- Hf2Ti3C2N3 in Imm2, biaxially strained by -1% in the (001) plane: PBE cell volume per atom 10.7 A^3/atom
- Ga2BiLaO6 in P4/mmm, external pressure of 5 GPa: SevenNet-l3i5 (machine-learned potential) cell volume per atom 11.6 A^3/atom
- cubic PbTiO3 in Pm-3m: LDA cell volume per atom 11.7 A^3/atom [lab value: PbTiO3 (P4mm): volume = 12.62 Å³/atom (298 K, diffraction)]
- GeGaSbS4 in I-4m2: PBEsol cell volume per atom 20.7 A^3/atom
- rocksalt zinc telluride: PBEsol cell volume per atom 22.6 A^3/atom [lab value: ZnTe (F-43m): volume = 28.22 Å³/atom (diffraction)]
- fcc titanium, biaxially strained by +3% in the (110) plane: PBEsol cell volume per atom 17.1 A^3/atom [lab value: unstrained Ti (P63/mmc): volume = 17.66 Å³/atom (diffraction)]
- Cr2As in P4/nmm: LDA cell volume per atom 12.3 A^3/atom [lab value: volume = 13.64 Å³/atom (diffraction)]
- AgInSeS in I212121, +1% biaxial strain in the (010) plane: PBE cell volume per atom 27.1 A^3/atom
- ZrGeSi4N8 in Pm, uniaxially strained by +3% along [001]: PET-OMat-S+D3(BJ) (machine-learned potential) cell volume per atom 11.9 A^3/atom
- Zn2PBr in R3m, biaxially strained by -1% in the (0001) plane: PET-MAD-S 1.6+D3(BJ) (machine-learned potential) cell volume per atom 22.7 A^3/atom
- Sn4Ga5Mn2Nd3 in Immm: PBE cell volume per atom 22.0 A^3/atom
- AlPdZrHf in F-43m: PBE cell volume per atom 18.6 A^3/atom
- TaTiSi4 in Amm2, uniaxially strained by +1% along [010]: PBEsol cell volume per atom 14.3 A^3/atom
- VZrP in Pnma, biaxially strained by -0.5% in the (100) plane: r²SCAN cell volume per atom 15.2 A^3/atom [lab value: unstrained VZrP (Pnma): volume = 15.39 Å³/atom (diffraction)]
- Ge2BiSb3S8 in C222: MACE-MPA-0 (machine-learned potential) cell volume per atom 24.0 A^3/atom
- LiAgF2 in R-3m: RPBE cell volume per atom 13.7 A^3/atom